First-principles data

| compound | symmetry | case | method | remark | calculated direct band gap [eV] | expt. |
|---|---|---|---|---|---|---|
| GaAl₂As₃ | P3m1 | - | GW (G0W0 from LDA) | - | 1.633 | - |
| 6H-SiC | P63mc | +2.4% biaxial strain in the (11-20) plane | DFT (PBEsol) | - | 2.866 | unstrained SiC (3C, F-43m): smallest direct gap 6.0 eV (298 K) |
| CdZn₃SSe₃ | R3m | - | PBE0@PBE | - | 2.817 | - |
| spinel CdAl₂O₄ | - | uniaxial strain ε = -0.8% along [001] | DFT (PBEsol) | - | 2.742 | - |
| ScTaO₄ | P2₁ | - | PBE0 | - | 5.435 | - |
| InGaPAs | R3m | +2% biaxial (0001) strain at constant perpendicular cell length | HSE06@PBE | doubtful: a single step from semilocal orbitals may not be sound here | 0.160 | - |
| Cu₂InAlO₄ | P3̄m1 | - | GW (G0W0 from PBE) | - | 2.438 | - |
| SnGe3Se4 | Pm | +1.5% biaxial strain in the (001) plane | GW (G0W0 from PBE) | - | 1.136 | - |
| KNbO₃ | Pm3̄m | (001) biaxial strain, ε = +2% | HSE06@PBE | - | 3.957 | - |
| willemite-II Si₃N₄ | - | P = 16 GPa | PBE0@PBE | - | 6.609 | Si3N4 (Fd-3m) at ambient pressure: band gap 4.85 eV (powder, soft X-ray emission and absorption) |
| Sb₂S₃ | R3̄m | - | PBE+D3 | - | 0.387 | Sb2S3 (Pnma): smallest direct gap 1.72 eV (single crystal, direct, optical absorption) |
| LaSbAl₂O₆ | R3 | at the lattice parameters of LaSbRu₂O₆ | DFT (PBEsol) | - | 2.756 | - |
| SnGeSi₆ | P4̄2m | - | GW (G0W0 from PBE) | - | 0.573 | - |
| ScInGa₂O₆ | P3m1 | (0001) biaxial strain, ε = +1% | GW (G0W0 from PBE) | - | 3.195 | - |
| rh-In₂O₃ | - | ε = +3% along [0001], all other strain components zero | PBE0@PBE | - | 3.197 | unstrained In2O3 (cubic bixbyite, Ia-3): optical gap 3.75 eV |
| MgCd₂ZnO₄ | Pm | +1.6% biaxial (100) strain at constant perpendicular cell length | HSE06@PBE | - | 1.957 | - |
| SnGeSSe | Pm | +2.25% shear strain between [010] and [100] | rev-vdW-DF2 | - | 0.941 | - |
| CaSO4 | F-43m | at 1 GPa | DFT (PBEsol) | - | 5.212 | - |
| InGa2BN4 | P3m1 | - | GW (G0W0 from PBEsol) | - | 1.755 | - |
| In₆P₅As | Cm | - | DFT (r2SCAN) | - | 0.841 | - |
| HfZrSe₄ | P2₁/m | - | HSE06@PBE | - | 1.538 | - |
| CdMg₃O₄ | P4̄m2 | - | DFT (PBE) | - | 1.716 | - |
| Cd3SeTe2 | I-4m2 | -2.4% uniaxial strain along [100] | DFT (r2SCAN) | - | 0.961 | - |
| h-BN | P63/mmc | +1% biaxial strain in the (0001) plane | GW (G0W0 from PBE) | - | 4.821 | BN (hexagonal layered, P63/mmc): smallest direct gap 6.36 eV (film, 300 K, photocurrent excitation spectroscopy) |